Cu₂SeTe (P6̄m2); DFT-LDA; lowest ω_opt(Γ) (< 0 if imaginary): 96.67 cm-1
TiPd₂Zn (P4/mmm), +1% biaxial strain in the (001) plane; GGA-PBEsol; (001) out-of-plane strain: -0.895 %
Ga₂SeS (P6̄m2); PBE+D3(BJ) (remark: without LO-TO splitting); highest phonon wavenumber at q = 0 (without LO–TO splitting): 342 cm-1 [experimental value: GaSe0.5S0.5 (alloy, layered hexagonal, P63/mmc): highest zone-centre phonon = 340 cm⁻¹ (Raman spectroscopy)]
Ti₄In₂SiO (P3̄m1); MACE-MPA-0 (machine-learned potential); volume: 16.1 Å^3/atom
WReS₄, two-dimensional (2D) nanosheet; DFT-LDA; mean density of states in a window of roughly ±0.2 eV centred on E_F: 0.455 states/eV per atom
Fe₄As (Pm3̄m); DFT-LDA (remark: doubtful: the cell is unstable against strain in DFT); elastic tensor component C11: 313.5 GPa; elastic tensor component C12: 36.25 GPa; elastic tensor component C44: -33.36 GPa
PbBi4Te7 (P-3m1); DFT-LDA (remark: doubtful: it includes the strain energy of another functional's geometry); E_form: -0.21 eV/atom [experimental value: formation enthalpy = -223 kJ/mol]
B2 IrAl; r2SCAN+SOC; volume: 13.4 Å^3/atom
MgCdZn₂O₄ (Pm); r²SCAN; calculated smallest valence-to-conduction band gap at the same k-point: 1.194 eV
Li₂O (lithium oxide) (Pn3̄m); vdW-DF-cx; lowest ω_opt(Γ) (< 0 if imaginary): -66.67 cm-1
chalcopyrite zinc germanium arsenide, -1.5% biaxial strain in the (110) plane; r²SCAN; hole conductivity effective mass (directional harmonic mean): 0.120 mₑ; strain energy: 4.879 meV/atom; mean biaxial stress (tension positive): -2.371 GPa [experimental value: unstrained ZnGeAs2 (chalcopyrite, I-42d): hole mass = 0.4 m_e]
B20 manganese monosilicide, -1% biaxial strain in the (001) plane; DFT-LDA; magnetic moment: 0.37 Bohr magnetons per atom [experimental value: unstrained MnSi (cubic B20, P213): saturation moment per atom = 0.2 μB (single crystal, SQUID magnetometry)]
Hf₃ZrCN₃ (Pmm2); GGA-PBEsol; longest center-to-vertex distance in the Zr coordination polyhedron: 2.310 Å
K₅NaSe₃ (P6̄2m); GGA-PBEsol; volume: 35.4 Å^3/atom
Cd2SSe (R-3m); vdW-DF-cx (remark: doubtful); mean density of states in a window of roughly ±0.2 eV centred on E_F: 0.123 states/eV per atom
Cu₂GaAlO₄ (P3̄m1); GGA-PBEsol (remark: doubtful); hole conductivity effective mass (directional harmonic mean): 3.247 mₑ
rutile NiF2 (P42/mnm); GGA-PBEsol (remark: doubtful); lattice parameter a: 4.566 Å; c-axis length: 3.065 Å; density: 5.025 g/cm^3; mean nearest-neighbor separation: 1.950 Å; minimum distance from Ni to its nearest neighbors: 1.950 Å; longest center-to-vertex distance in the Ni coordination polyhedron: 1.996 Å [experimental value: a = 4.651, c = 3.084 Å (tetragonal), density = 4.7 g/cm³ (298 K)]
TaNb2Ru3 (P4/mmm), -2.4% biaxial strain in the (100) plane; GGA-PBE; volume: 15.7 Å^3/atom
LiCuBi₂S₆ (R3), +2.4% biaxial strain in the (0001) plane; GGA-PBEsol; lattice parameter a: 6.677 Å; c-axis length: 16.63 Å; density: 5.283 g/cm^3; mean nearest-neighbor separation: 2.459 Å; minimum distance from S to its nearest neighbors: 2.373 Å; longest center-to-vertex distance in the S coordination polyhedron: 2.776 Å
CoTa2 (Fm-3m); SevenNet-0 (machine-learned potential) (remark: without LO-TO splitting); highest phonon wavenumber at q = 0 (without LO–TO splitting): 144 cm-1
perovskite TiFeO3 (Pnma); revPBE (remark: not the ground state); largest local spin magnetic moment μ_spin: 3.672 μB [experimental value: TiFeO3 (ilmenite, R-3): ordered moment = 4 μB (for Fe)]
NbNiSi (F4̄3m); PET-OMat-S (machine-learned potential); volume: 15.2 Å^3/atom
LiFeS₂ (C2/m), +3% biaxial strain in the (001) plane; GGA-PBEsol; magnetic moment: 0.00 Bohr magnetons per atom
Ga₂CO (P3m1); GGA-PBE; lowest ω_opt(Γ) (< 0 if imaginary): 111.8 cm-1